Relaxed structures from a DFT study of Er on Pb's site in PbSe (Fm-3m)

They can include metastable forms and reference structures, such as a clean host or a free molecule. Learned potentials proposed many of the starting structures, and made any amorphous part.

A periodic cell (ErPb26Se27, charge +1), relaxed in r2SCAN+rVV10:
54
Lattice="9.2109 0 -9.2109 0 9.2109 -9.2109 9.2109 9.2109 0" pbc="T T T"
Se 9.204 9.206 -15.541
Se 12.282 12.272 -15.359
Pb 15.349 12.286 -15.353
Se 15.364 15.358 -15.372
Pb 12.297 15.345 -15.341
Pb 9.213 3.082 -12.28
Se 9.203 6.141 -12.276
Se 6.139 9.208 -12.294
Pb 9.206 9.211 -12.3
Se 12.275 9.21 -12.279
Se 9.207 12.275 -12.272
Pb 12.284 12.285 -12.286
Se 15.355 12.271 -12.286
Pb 9.219 15.343 -12.278
Pb 15.35 15.338 -12.291
Se 12.27 15.357 -12.278
Se 9.213 2.854 -9.219
Pb 6.148 3.083 -9.216
Pb 12.274 3.083 -9.212
Se 6.155 6.143 -9.227
Pb 9.216 6.14 -9.21
Se 12.265 6.144 -9.212
Se 2.89 9.207 -9.229
Pb 6.126 9.213 -9.221
Se 9.213 9.21 -9.218
Pb 12.3 9.216 -9.205
Se 15.534 9.211 -9.206
Se 6.158 12.277 -9.224
Pb 9.212 12.304 -9.215
Se 12.27 12.278 -9.211
Pb 6.149 15.342 -9.21
Pb 12.285 15.343 -9.21
Se 9.212 15.558 -9.218
Se 6.156 3.063 -6.159
Pb 9.213 3.081 -6.153
Se 3.068 6.149 -6.151
Se 9.219 6.143 -6.167
Se 6.15 9.211 -6.156
Se 9.221 12.277 -6.161
Pb 6.13 0.002 -6.131
Pb 3.081 3.088 -6.133
Pb 6.144 6.137 -6.137
Pb 3.092 9.215 -6.123
Pb 9.219 9.214 -6.128
Se 12.288 9.211 -6.143
Pb 9.216 15.342 -6.141
Pb 3.086 0 -3.086
Se 3.062 3.063 -3.065
Pb 6.135 3.08 -3.084
Pb 3.083 6.136 -3.072
Se 6.142 6.147 -3.078
Pb 6.121 9.211 -3.092
Se 9.223 9.211 -2.898
Er 9.213 9.21 -0.009

A periodic cell (ErPb63Se64, charge +1), relaxed in r2SCAN+rVV10:
128
Lattice="-12.2813 0 12.2813 0 12.2813 12.2813 -12.2813 12.2813 0" pbc="T T T"
Er 0.001 0.001 0.001
Pb -3.073 3.071 0.001
Pb -6.14 6.142 0.001
Se -12.281 12.282 2.88
Pb -3.067 0.001 3.07
Pb -6.139 3.077 3.078
Se -3.068 3.069 3.07
Pb -9.206 6.143 3.077
Se -6.14 6.141 3.069
Pb -3.073 6.141 3.075
Pb -12.28 9.213 3.077
Se -9.211 9.214 3.071
Pb -6.139 9.209 3.078
Pb -9.213 12.283 3.07
Pb -12.28 15.352 3.075
Pb -6.14 0.001 6.142
Pb -9.204 3.077 6.143
Se -6.14 3.069 6.141
Pb -3.076 3.077 6.141
Pb -12.281 6.142 6.142
Se -9.212 6.141 6.142
Pb -6.14 6.141 6.142
Se -3.068 6.142 6.142
Pb 0 6.142 6.142
Se -12.281 9.221 6.138
Pb -9.205 9.208 6.144
Se -6.14 9.214 6.142
Pb -3.073 9.209 6.143
Se -15.341 12.282 6.137
Se -9.219 12.282 6.133
Pb -6.14 12.283 6.142
Se -12.281 15.343 6.137
Pb -12.282 12.282 6.174
Pb -9.212 0.001 9.215
Pb -12.281 3.071 9.209
Se -9.212 3.069 9.214
Pb -6.141 3.077 9.206
Se -12.281 6.132 9.216
Pb -9.207 6.141 9.209
Se -6.14 6.142 9.214
Pb -3.074 6.143 9.208
Se -15.349 9.213 9.214
Pb -12.281 9.199 9.199
Se -9.212 9.213 9.215
Pb -6.139 9.209 9.209
Se -3.068 9.214 9.214
Se -18.426 12.282 9.222
Pb -15.366 12.282 9.197
Se -12.278 12.281 9.192
Pb -9.201 12.282 9.204
Se -6.131 12.282 9.221
Pb -3.067 12.282 9.215
Se -15.349 15.351 9.214
Pb -12.282 15.366 9.198
Se -9.213 15.351 9.215
Se -12.281 18.431 9.216
Se -12.281 2.888 12.283
Se -15.347 6.132 12.282
Se -9.214 6.133 12.283
Pb -6.14 6.142 12.282
Pb -12.28 6.168 12.283
Pb -21.486 9.212 12.284
Se -18.426 9.221 12.283
Pb -15.365 9.199 12.283
Se -12.281 9.202 12.283
Pb -9.194 9.198 12.285
Se -6.135 9.221 12.283
Pb -3.073 9.212 12.284
Se -21.683 12.282 12.282
Pb -18.39 12.282 12.281
Se -15.371 12.282 12.285
Pb -12.281 12.283 12.283
Se -9.19 12.282 12.281
Pb -6.171 12.281 12.285
Se -2.878 12.282 12.283
Se -18.426 15.343 12.282
Se -6.135 15.343 12.283
Pb -21.488 15.353 12.283
Pb -15.365 15.366 12.281
Se -12.28 15.362 12.283
Pb -9.197 15.365 12.284
Se -15.347 18.43 12.282
Pb -12.28 18.394 12.283
Se -9.214 18.431 12.283
Se -12.28 21.676 12.283
Se -12.28 6.133 15.349
Se -18.43 12.282 15.345
Se -6.135 12.282 15.344
Se -12.28 18.431 15.35
Se -15.348 9.213 15.351
Pb -12.279 9.198 15.37
Se -9.211 9.213 15.352
Pb -15.359 12.282 15.362
Se -12.283 12.282 15.373
Pb -9.195 12.282 15.368
Se -21.493 15.35 15.351
Pb -18.421 15.356 15.359
Se -15.349 15.351 15.351
Pb -12.28 15.365 15.366
Se -9.212 15.351 15.351
Pb -21.486 18.421 15.359
Se -18.421 18.422 15.351
Pb -15.354 18.424 15.357
Pb -18.419 21.487 15.36
Se -15.349 21.495 15.351
Se -12.28 9.221 18.428
Se -15.342 12.282 18.432
Pb -12.279 12.281 18.391
Se -9.22 12.282 18.428
Se -12.281 15.343 18.428
Pb -21.486 15.356 18.424
Se -18.422 15.35 18.423
Pb -15.357 15.356 18.423
Se -21.494 18.422 18.424
Pb -18.421 18.422 18.423
Se -15.349 18.422 18.423
Pb -21.485 21.488 18.426
Se -18.421 21.495 18.424
Pb -15.355 21.488 18.423
Pb -12.28 9.212 21.491
Se -15.35 15.35 21.495
Pb -18.422 15.356 21.488
Pb -21.488 18.424 21.491
Se -18.421 18.422 21.495
Pb -15.355 18.421 21.489
Se -21.493 21.495 21.496
Pb -18.422 21.488 21.49
Se -12.28 12.282 21.685

A periodic cell (ErPb26Se27, charge +1), relaxed in HSE06 with forces of up to 0.11 eV/Å left:
54
Lattice="9.2109 0 -9.2109 0 9.2109 -9.2109 9.2109 9.2109 0" pbc="T T T"
Se 9.209 9.209 -15.515
Se 12.286 12.275 -15.357
Pb 15.351 12.288 -15.353
Se 15.361 15.353 -15.37
Pb 12.295 15.347 -15.343
Pb 9.214 3.081 -12.281
Se 9.205 6.147 -12.275
Se 6.145 9.209 -12.285
Pb 9.203 9.211 -12.284
Se 12.271 9.21 -12.276
Se 9.208 12.271 -12.27
Pb 12.286 12.287 -12.286
Se 15.352 12.272 -12.29
Pb 9.219 15.341 -12.277
Pb 15.35 15.341 -12.29
Se 12.27 15.354 -12.281
Se 9.213 2.885 -9.218
Pb 6.146 3.082 -9.215
Pb 12.278 3.083 -9.215
Se 6.156 6.147 -9.224
Se 12.264 6.148 -9.215
Pb 9.217 6.163 -9.21
Se 2.914 9.21 -9.221
Pb 6.142 9.212 -9.224
Se 9.212 9.212 -9.217
Pb 12.285 9.214 -9.203
Se 15.511 9.212 -9.216
Se 6.161 12.272 -9.222
Pb 9.213 12.28 -9.214
Se 12.268 12.273 -9.211
Pb 6.15 15.343 -9.21
Pb 12.284 15.344 -9.21
Se 9.211 15.528 -9.222
Se 6.152 3.068 -6.155
Se 9.215 6.148 -6.166
Se 6.156 9.211 -6.16
Se 12.281 9.211 -6.15
Se 9.219 12.272 -6.163
Pb 6.131 0.001 -6.132
Pb 3.08 3.083 -6.134
Pb 9.213 3.081 -6.15
Se 3.074 6.146 -6.146
Pb 6.144 6.136 -6.137
Pb 3.093 9.214 -6.121
Pb 9.224 9.214 -6.146
Pb 9.217 15.344 -6.144
Pb 3.087 0.001 -3.085
Se 3.063 3.067 -3.068
Pb 6.136 3.079 -3.082
Pb 3.082 6.135 -3.072
Se 6.139 6.145 -3.082
Pb 6.12 9.211 -3.095
Se 9.217 9.21 -2.921
Er 9.213 9.207 -0.006

A periodic cell (ErPb26Se27, net moment 1 μB), relaxed in HSE06:
54
Lattice="9.2109 0 -9.2109 0 9.2109 -9.2109 9.2109 9.2109 0" pbc="T T T"
Se 9.215 9.213 -15.517
Se 12.286 12.268 -15.355
Se 15.36 15.36 -15.37
Pb 12.299 15.34 -15.341
Pb 9.215 3.083 -12.28
Se 9.202 6.149 -12.28
Se 6.141 9.211 -12.288
Pb 9.204 9.21 -12.287
Se 12.267 9.21 -12.273
Se 9.205 12.265 -12.27
Pb 12.285 12.291 -12.283
Se 15.352 12.268 -12.29
Pb 9.217 15.337 -12.279
Pb 15.345 15.337 -12.294
Se 12.269 15.361 -12.28
Se 9.216 2.881 -9.215
Pb 6.15 3.084 -9.215
Pb 12.281 3.087 -9.214
Se 6.151 6.149 -9.227
Pb 9.215 6.151 -9.213
Se 12.264 6.156 -9.212
Se 2.91 9.214 -9.217
Pb 6.14 9.21 -9.223
Se 9.212 9.211 -9.217
Pb 12.288 9.215 -9.203
Se 15.513 9.206 -9.219
Se 6.16 12.265 -9.224
Pb 9.217 12.286 -9.211
Se 12.271 12.271 -9.209
Pb 6.15 15.337 -9.212
Pb 12.282 15.34 -9.21
Se 9.207 15.535 -9.224
Se 6.153 3.061 -6.156
Se 9.217 6.155 -6.166
Se 6.157 9.211 -6.162
Se 9.22 12.271 -6.159
Pb 6.131 0.001 -6.131
Pb 3.086 3.088 -6.13
Pb 9.215 3.085 -6.149
Pb 6.146 6.133 -6.142
Se 3.072 6.152 -6.147
Pb 3.097 9.212 -6.119
Pb 9.223 9.215 -6.143
Se 12.284 9.21 -6.147
Pb 6.146 12.29 -6.143
Pb 9.219 15.34 -6.147
Pb 3.086 0.002 -3.086
Se 3.062 3.061 -3.067
Pb 6.133 3.085 -3.084
Pb 3.077 6.132 -3.072
Se 6.137 6.152 -3.082
Pb 6.119 9.211 -3.098
Se 9.21 9.206 -2.917
Er 9.212 9.209 -0.006

A periodic cell (ErPb26Se27, charge +1), relaxed in DD-RSH-CAM:
54
Lattice="9.2109 0 -9.2109 0 9.2109 -9.2109 9.2109 9.2109 0" pbc="T T T"
Se 9.207 9.208 -15.527
Se 12.284 12.274 -15.357
Pb 15.351 12.287 -15.353
Se 15.362 15.355 -15.37
Pb 12.295 15.345 -15.343
Pb 9.213 3.081 -12.28
Se 9.204 6.143 -12.276
Se 6.14 9.209 -12.29
Pb 9.204 9.211 -12.3
Se 12.273 9.21 -12.278
Se 9.208 12.274 -12.272
Pb 12.286 12.287 -12.287
Se 15.353 12.272 -12.289
Pb 9.218 15.342 -12.278
Pb 15.35 15.34 -12.29
Se 12.27 15.355 -12.28
Se 9.213 2.875 -9.217
Pb 6.148 3.081 -9.215
Pb 12.277 3.082 -9.214
Se 6.154 6.144 -9.226
Pb 9.217 6.144 -9.211
Se 12.265 6.146 -9.214
Se 2.903 9.209 -9.223
Pb 6.126 9.212 -9.223
Se 9.213 9.211 -9.217
Pb 12.301 9.215 -9.204
Se 15.522 9.211 -9.212
Se 6.158 12.275 -9.223
Pb 9.214 12.295 -9.214
Se 12.27 12.276 -9.211
Pb 6.15 15.343 -9.21
Pb 12.285 15.344 -9.21
Se 9.211 15.542 -9.22
Se 6.153 3.066 -6.157
Pb 9.213 3.081 -6.151
Se 9.216 6.146 -6.165
Se 6.153 9.21 -6.158
Se 9.219 12.276 -6.161
Pb 6.133 0.001 -6.133
Pb 3.081 3.084 -6.135
Se 3.071 6.147 -6.148
Pb 6.144 6.136 -6.138
Pb 3.094 9.214 -6.122
Pb 9.223 9.214 -6.13
Se 12.285 9.211 -6.145
Pb 9.218 15.343 -6.143
Pb 3.084 0.001 -3.084
Se 3.062 3.065 -3.067
Pb 6.136 3.079 -3.082
Pb 3.081 6.136 -3.072
Se 6.139 6.146 -3.08
Pb 6.122 9.211 -3.095
Se 9.219 9.21 -2.91
Er 9.212 9.21 -0.007

A periodic cell (ErPb26Se27, net moment 1 μB), relaxed in DD-RSH-CAM:
54
Lattice="9.2109 0 -9.2109 0 9.2109 -9.2109 9.2109 9.2109 0" pbc="T T T"
Se 9.212 9.214 -15.527
Se 12.286 12.268 -15.355
Pb 15.356 12.291 -15.354
Se 15.361 15.362 -15.371
Pb 12.298 15.339 -15.342
Pb 9.213 3.083 -12.279
Se 9.203 6.147 -12.279
Se 6.136 9.211 -12.293
Pb 9.203 9.21 -12.3
Se 12.268 9.211 -12.274
Se 9.205 12.267 -12.271
Pb 12.286 12.291 -12.284
Se 15.351 12.267 -12.289
Pb 9.216 15.337 -12.28
Pb 15.346 15.337 -12.294
Se 12.269 15.362 -12.279
Se 9.216 2.873 -9.214
Pb 6.151 3.083 -9.216
Pb 12.281 3.087 -9.212
Se 6.15 6.147 -9.226
Pb 9.215 6.135 -9.213
Se 12.264 6.154 -9.212
Se 2.902 9.215 -9.218
Pb 6.126 9.21 -9.225
Se 9.212 9.211 -9.216
Pb 12.301 9.214 -9.203
Se 15.522 9.205 -9.217
Se 6.159 12.267 -9.224
Pb 9.217 12.299 -9.212
Se 12.272 12.273 -9.211
Pb 6.149 15.337 -9.214
Pb 12.283 15.341 -9.21
Se 9.207 15.546 -9.223
Se 6.154 3.059 -6.157
Se 9.218 6.154 -6.167
Se 6.156 9.211 -6.161
Se 9.219 12.273 -6.158
Pb 6.133 0.001 -6.132
Pb 3.086 3.087 -6.131
Pb 9.217 3.086 -6.148
Pb 6.146 6.133 -6.142
Se 3.072 6.153 -6.147
Pb 3.096 9.213 -6.12
Pb 9.225 9.214 -6.13
Se 12.288 9.209 -6.142
Pb 9.219 15.341 -6.146
Pb 3.085 0.001 -3.084
Se 3.061 3.059 -3.065
Pb 6.134 3.085 -3.084
Pb 3.076 6.132 -3.072
Se 6.137 6.153 -3.081
Pb 6.12 9.211 -3.097
Se 9.212 9.205 -2.909
Er 9.212 9.21 -0.007
